| formula | symmetry | case | theory | remark | result | observed |
|---|---|---|---|---|---|---|
| HfTiMoCo | F-43m | Ru substituting for Co, 1 in 8 | r²SCAN | - | a 6.284 Å; average distance from the dopant site to its 8 nearest neighbors 2.732 Å; ΔV$_{atom}$/V$_{atom}$ 0.688 % | - |
| Mg$_4$SeO$_3$ | Pm-3m | - | r²SCAN | - | onset energy of strong light absorption (abs. coeff. 10/μm) 5.191 eV; R at 589 nm 11.05 %; real part of the complex refractive index at 589 nm 1.996; imaginary part of the refractive index at 589 nm 0.000; real part of the complex refractive index at 193 nm 2.815; imaginary part of the refractive index at 193 nm 0.724 | - |
| aluminum nitride | R3m | neutral vacant Al site (site 1 of 5), N-rich limit, 70-atom supercell | r2SCAN+D4 | doubtful: it includes the strain energy of another functional's geometry | defect formation enthalpy ΔH$_f$ 6.4 eV | - |
| LaFeIrSi$_2$ | I-4m2 | (100) surface, film 8.1 angstroms in thickness | PBEsol+DMFT | - | computed bandgap energy 0.0 eV | - |
| YNbAsO | P4/nmm | (100) surface, film 9.8 angstroms in thickness | HISS | - | computed bandgap energy 0.0 eV | - |
| Cu2GeSeS2 | Cc | - | HSE12s | - | cell volume per atom 20 Å³/atom | - |
| beryllium carbide | Fm-3m | - | r²SCAN | - | cell volume per atom 7 Å³/atom | volume 6.77 Å³/atom (diffraction) |
| ScFe$_6$Sn$_6$ | P6/mmm | Bi substituting for Sn (site 3 of 3), on 1 of 18 sublattice sites | PBEsol | - | energy of substitution 0.7 eV | - |
| BaSrSI$_2$ | P1 | - | PET-OMAD-S+D3(BJ) (machine-learned potential) | - | isotropic shear modulus μ (Hill approximation) 10.56 GPa; Young's modulus (Voigt–Reuss–Hill average) 27.41 GPa; maximum zone-centre vibrational frequency of the computational cell 210.3 cm^-1; excess enthalpy over a mechanical mixture of R-3m Sr$_2$SI$_2$ and R-3m Ba$_2$SI$_2$ 6.289 meV/atom; polycrystalline Poisson's ratio ν (Hill average) 0.298 | - |
| Rb$_2$Te$_5$ | C2/m | neutral vacant Te site (3-fold site), Rb-rich limit, 28-atom supercell | HSE06 | doubtful: it includes the strain energy of another functional's geometry | defect formation enthalpy ΔH$_f$ -0.2 eV | - |
| Bi2O2Se | I4/mmm | Fe substituting for Bi, 1 in 10 | PBEsol | - | energy of substitution 1.5 eV | - |
| MgCdSSe | Pmc2$_1$ | - | PBEsol | - | cell volume per atom 25 Å³/atom | - |
| Al$_3$B$_3$P$_4$As$_2$ | P3m1 | neutral As on the B site (next to 3 As and 1 P), pure-element reservoirs, 48-atom supercell | PBEsol | doubtful | defect formation enthalpy ΔH$_f$ 1.7 eV | - |
| Zr$_3$Au | P4/mmm | (110) surface, film 4.5 angstroms in thickness | r2SCAN+SOC | - | workfunction 3.9 eV | - |
| Ba$_2$Ir$_3$RhGa$_{10}$ | Cm | - | r²SCAN | - | enthalpy of formation -0.6 eV per atom | - |
| TiPt$_2$Al | - | (110)-oriented slab, approx. thickness 8 Å, In instead of the outermost Al | PBEsol | - | workfunction 4.5 eV | - |